Task: estimate the PBEsol result for HgKTe [C2/m] (remark: doubtful).
Answer: average electronic part of the relative permittivity 9.333 and mean long-wavelength refractive index 3.055

Q: What does PBEsol give for GeSiV2 [Pmc21]?
A: The net magnetic moment μ is 0.25 μB per atom.

Task: estimate the r2SCAN result for In4Al3Sb2As5 [R3m] (-0.8% biaxial strain in the (10-10) plane).
Answer: unit cell dimension c 73.09 Å, calculated density 4.979 g cm⁻³, average nearest-neighbor distance ⟨d_NN⟩ 2.566 Å, shortest Al nearest-neighbour distance 2.438 Å, longest Al–X distance (X = first-shell neighbor) 2.660 Å and relative change in the (10-10) interplanar spacing 0.609 %

Task: estimate the r2SCAN result for F14In2SbSc3 [Imm2].
Answer: calculated band-gap energy 4.05 eV

Q: What does GAM give for C3Cr2La2 [C2/m]?
A: The density of states N(E) averaged over approximately E_F ± 0.2 eV is 0.724 states/eV per atom.

Task: estimate the SCAN result for Al4As4InSb [R3m] (+1% biaxial (0001) strain at constant perpendicular cell length).
Answer: electron band mass 0.09 mₑ

Q: What does PBEsol give for Ba2AuAg3Sn4 [P-4m2]?
A: The density of states N(E) averaged over approximately E_F ± 0.2 eV is 0.512 states/eV per atom.

Q: What does PBEsol give for Cu2ScTi [P4/mmm]?
A: The calculated density is 5.970 g cm⁻³, the average nearest-neighbor distance ⟨d_NN⟩ is 2.661 Å, the cell length a is 3.119 Å, the unit cell dimension c is 6.289 Å and the ⟨d_NN⟩ (Cu site, 13-fold coordination) is 2.843 Å.

Task: estimate the r2SCAN result for AgAlNiTa [F-43m].
Answer: density of states N(E) averaged over approximately E_F ± 0.2 eV 0.479 states/eV per atom and average band velocity magnitude at E_F 4.616 10⁵ m/s

Task: estimate the r2SCAN result for In5N4P [I-4m2].
Answer: density of states N(E) averaged over approximately E_F ± 0.2 eV 0.091 states/eV per atom

Q: What does r2SCAN give for Cu2GeMgTe4 [Amm2]?
A: The calculated band-gap energy is 0.00 eV.

Task: estimate the r2SCAN result for Ru3Si3WZr2 [Amm2] (-1.5% isotropic strain within the (001) plane).
Answer: density of states N(E) averaged over approximately E_F ± 0.2 eV 0.509 states/eV per atom, strain energy E_s 8.370 meV atom⁻¹ and average of the two in-plane principal stresses (tension taken as positive) -6.069 GPa

Q: What does HSE06 give for NaCl-type HgSe?
A: The cell volume per atom is 23.5 A^3/atom.
Experiment gives HgSe (F-43m) a volume of 27.98 Å³/atom (diffraction).

Q: What does HSE06 give for CdHg5S5Se [P3m1]?
A: The calculated band-gap energy is 0.38 eV.

Task: estimate the HSE06 result for Hg5MgS2Te4 [P3m1] (+1.2% isotropic strain within the (0001) plane).
Answer: calculated band-gap energy 0.00 eV

Task: estimate the HSE06+D3(BJ) result for C6H6N2O2Te [P-1] (-2% isotropic strain within the (001) plane).
Answer: electron band mass 2.41 mₑ

Task: estimate the PBEsol result for Li2S3SeTa2 [P3m1].
Answer: cell volume per atom 15.8 A^3/atom

Q: What does GFN1-xTB (tight binding) give for Ga4NAs3 [P3m1]?
A: The cell volume per atom is 21.2 A^3/atom.

Task: estimate the MS2 result for Ag3BiSe4 [I-42m] (+2.4% isotropic strain within the (001) plane).
Answer: density of states N(E) averaged over approximately E_F ± 0.2 eV 0.480 states/eV per atom

Q: What does EV93 give for Cs2SiS3 [C2/m] (+3% uniaxial strain along [100])?
A: The calculated band-gap energy is 3.36 eV.

Task: estimate the SOGGA result for SrPdAs [P-6m2].
Answer: average band velocity magnitude at E_F 5.693 10⁵ m/s, shear modulus (VRH average) 33.68 GPa, Hill Young's modulus E_H 87.69 GPa, elastic modulus C11 153.8 GPa, elastic modulus C12 84.30 GPa and elastic modulus C13 40.63 GPa

Task: estimate the SevenNet-l3i5+D3(BJ) (machine-learned potential) result for BiI6MgNa [P312].
Answer: shear modulus (VRH average) 7.29 GPa, Hill Young's modulus E_H 19.51 GPa, elastic modulus C11 32.75 GPa, elastic modulus C12 18.12 GPa, elastic modulus C13 13.69 GPa and elastic modulus C33 26.61 GPa

Task: estimate the MS2 result for K3WO4F [P-43m].
Answer: electron band mass 0.63 mₑ

Q: What does DSH give for Ba5O14SrTi4 [Amm2] (+1% uniaxial deformation along [001])?
A: The calculated direct band gap is 4.448 eV.